At the PBEsol level, tetragonal VCo2Zn (P4/mmm) (remark: doubtful: the cell is unstable against strain in DFT) shows an elastic constant C11 of 234.1 GPa, an elastic constant C12 of 258.6 GPa, an elastic constant C13 of 160.1 GPa, an elastic constant C33 of 283.3 GPa and an elastic constant C44 of 88.76 GPa.
According to PBEsol, tetragonal Sr2MnWO6 (I4/m) (remark: not the ground state) has an elastic constant C11 of 122.9 GPa, an elastic constant C12 of -33.74 GPa, an elastic constant C13 of 61.36 GPa, an elastic constant C33 of 165.8 GPa, an elastic constant C44 of -1.54 GPa and a largest spin moment on one atom of 3.730 μB. As measured, Sr2MnWO6 (P21/c) has an ordered moment of 4.54 μB (for Mn, 2.4 K, neutron powder diffraction).